Simulation summary

formula, space group, case, method, remark, valence band maximum below the vacuum level [eV], measured
Y2O3, R-3c, "(0001) surface, 12.5 Å film", HSE06@PBE, -, 4.63, -
PdSeO3, -, "neutral Se-site vacancy (V_Se) in a sheet, 20 atoms/cell", GGA-PBE, doubtful, 5.66, -
ScAlO3, R3c, "(11-20) surface, 5.0 Å film", DFT-LDA, -, 6.85, -
cubic GaP(110) surface, -, 3.8 Å thick, PBE+D3(BJ), -, 5.58, ionisation energy = 6.01 eV ((110) face)
ordered GaTe0.5Se0.5, "R3m, No. 160", "atomically thin sheet, number of layers: 2", r²SCAN+D4, doubtful, 5.02, -
HfO2(100) surface, "Pca21, No. 29", 5.2 Å thick, HSEsol, -, 8.58, -
galena (PbS), Fm-3m, "(001) surface, 15.0 Å film", r²SCAN, -, 4.42, PbS (Fm-3m): ionisation energy = 5 eV (photoemission threshold)
α-quartz SiO2, P3221, "(0001) surface, 5.5 Å film", HSE06@PBE, -, 9.61, SiO2 (amorphous): ionisation energy = 9.4 eV